{"formula": "Cs3LuBrCl5", "sg": "P1", "xc": "PBEsol", "formation energy per atom [eV atom⁻¹]": -2.17}
{"formula": "TaZnGaAl", "sg": "I-4m2", "xc": "HSE06", "formation energy per atom [eV atom⁻¹]": -0.19}
{"formula": "NiCu3Ag2", "sg": "P-3m1", "xc": "PBEsol", "formation energy per atom [eV atom⁻¹]": 0.14}
{"formula": "Pt3Cu2", "sg": "R-3m", "xc": "HSE06", "formation energy per atom [eV atom⁻¹]": -0.20}
{"formula": "CaRh3Sn2", "sg": "P6mm", "xc": "PET-OMat-S (machine-learned potential)", "formation energy per atom [eV atom⁻¹]": -0.55}
{"formula": "Heusler Rh2CuSn", "sg": "Fm-3m", "xc": "TM", "formation energy per atom [eV atom⁻¹]": -0.44}
{"formula": "2H-MoTe2", "sg": "P6_3/mmc", "xc": "r2SCAN", "remark": "doubtful: it includes the strain energy of another functional's geometry", "formation energy per atom [eV atom⁻¹]": -0.30, "experimental value": "MoTe2 (P21/m): formation enthalpy -84 kJ/mol (powder, 298.15 K, quoted from O'Hare and Hope)"}
{"formula": "Hf2InN", "sg": "R3m", "xc": "r2SCAN", "formation energy per atom [eV atom⁻¹]": -1.12}
{"formula": "BaMn2NAs", "sg": "I4mm", "xc": "PBEsol", "formation energy per atom [eV atom⁻¹]": -0.57}
{"formula": "WTi5C6", "sg": "P-6m2", "xc": "HSE06", "formation energy per atom [eV atom⁻¹]": -0.24}
{"formula": "In2AlGaSe4", "sg": "P1", "xc": "BEEF-vdW", "formation energy per atom [eV atom⁻¹]": -0.62}
{"formula": "RbCs2As", "sg": "Fm-3m", "xc": "PBEsol", "formation energy per atom [eV atom⁻¹]": -0.23}
{"formula": "MgNiP", "sg": "P4/nmm", "xc": "LDA", "formation energy per atom [eV atom⁻¹]": -0.68}
{"formula": "Ba2Li3Al", "sg": "Cm", "xc": "HSE06", "remark": "doubtful: it includes the strain energy of another functional's geometry", "formation energy per atom [eV atom⁻¹]": -0.04}
{"formula": "RbHgBiBr6", "sg": "P312", "xc": "PBEsol+D3(BJ)", "remark": "doubtful: it includes the strain energy of another functional's geometry", "formation energy per atom [eV atom⁻¹]": -1.09}
{"formula": "Cs3Nb2BiO9", "sg": "P-3m1", "xc": "MACE-MPA-0 (machine-learned potential)", "formation energy per atom [eV atom⁻¹]": -1.95}